Calculated properties

| crystal | symmetry | functional | remark | result | lab value |
|---|---|---|---|---|---|
| NaYAsBr | P4/mmm | DFT-r2SCAN | - | incompressibility 44 GPa | - |
| Hf₂TiS₆ | P3̄1m | r²SCAN+D4 | - | net magnetic moment μ 0.00 Bohr magnetons per atom | - |
| Li₅Fe₃F₁₂ | P1 | r²SCAN+U | - | atomic volume 10.3 Å³/atom | - |
| RbSnF3 | P31c | DFT-PBEsol | - | crystallographic density Dx 3.53 g/cm^3 | - |
| CuAlCl₄ | P4̄2c | DFT-r2SCAN | - | atomic volume 24.6 Å³/atom | CuAlCl4 (Pna21): volume = 25.06 Å³/atom (293 K, diffraction) |
| TmTa2Ru4Ga | P4/mmm | DFT-r2SCAN | 4f levels left out | computed E_gap 0.00 eV | - |
| CaY₂HfO₆ | Cm | DFT-HSE06 | - | computed E_gap 5.36 eV | - |
| AlOBr | P2₁/c | r²SCAN+D4 | - | net magnetic moment μ 0.00 Bohr magnetons per atom | - |